crystal  symmetry  case  functional  remark  result  measured
WS$_2$ (tungsten(IV) sulfide)  P6$_3$/mmc  freestanding sheet, number of layers: 3  RPBE  -  electron affinity χ 3.7 eV  WS2 (R3m): electron affinity 3.62 eV (film, 1 layer, inverse photoemission with UPS)
WMoC$_2$  P$\bar{6}$m2  (11$\bar{2}$0) surface plane, slab thickness = 4.3 Å  BLYP  doubtful: it includes the strain energy of another functional's geometry  surface energy 3.0 J m⁻²  -
α-cristobalite-like carbon dioxide  -  -  DFT (PBE)  -  volume 8 Å³/atom  CO2 (Pa-3): volume 14.82 Å³/atom (150 K, diffraction)
GaAlN$_2$  Pmc2$_1$  (010) surface plane, slab thickness = 5.4 Å  DFT (PBE)  -  electron affinity χ 3.4 eV  -